Computed values

At the HSEsol level, a (11-20) slab of ordered MgSe0.25Te0.75 in R3m (film thickness 6.7 Å) shows an ionization potential (IP) of 6.2 eV.

According to HSE06, a (11-20) slab of hexagonal Gd2O2S (film thickness 5.7 Å) has an ionization potential (IP) of 4.6 eV.

According to GGA-PBEsol, a (001) slab of SrIn2I4 in C2/m (film thickness 16.4 Å) has an ionization potential (IP) of 5.4 eV.

According to r²SCAN, a (11-20) slab of Y2CF2 in P-3m1 (film thickness 5.4 Å) has an ionization potential (IP) of 2.9 eV.

According to sX-LDA, a (010) slab of ordered PbS0.25Se0.25Te0.5 in Cm (film thickness 11.0 Å) has an ionization potential (IP) of 5.0 eV.

When CaSnO3 (Pnma) is measured, the ionisation energy is 8.305 eV (film, 12 nm, in situ UPS). At the r²SCAN+D3(BJ)-ATM level, a (110) slab of post-perovskite CaSnO3 (film thickness 12.0 Å) shows an ionization potential (IP) of 5.8 eV.

According to MS-B86bl, a (001) film of Pb3S2Br2 (about 8 Å thick (on the ordered crystal's own axes), with I for the outermost Br) has an ionization potential (IP) of 5.3 eV.

At the GGA-PBEsol level, a sheet of InBiS shows an ionization potential (IP) of 4.7 eV.

According to r²SCAN, a (010) slab of RbNbS3 in Cmc21 (film thickness 6.1 Å) has an ionization potential (IP) of 4.9 eV.

According to HISS+SOC, a (11-20) slab of MgCd2S2Te in P3m1 (film thickness 4.2 Å) has an ionization potential (IP) of 6.7 eV.

At the BEEF-vdW level, a (010) slab of ordered In0.5Al0.5Se in Cc (film thickness 8.7 Å) shows an ionization potential (IP) of 5.5 eV.

According to HSE06, a (001) slab of AmI2 in P21/c (film thickness 7.6 Å) has an ionization potential (IP) of 5.4 eV.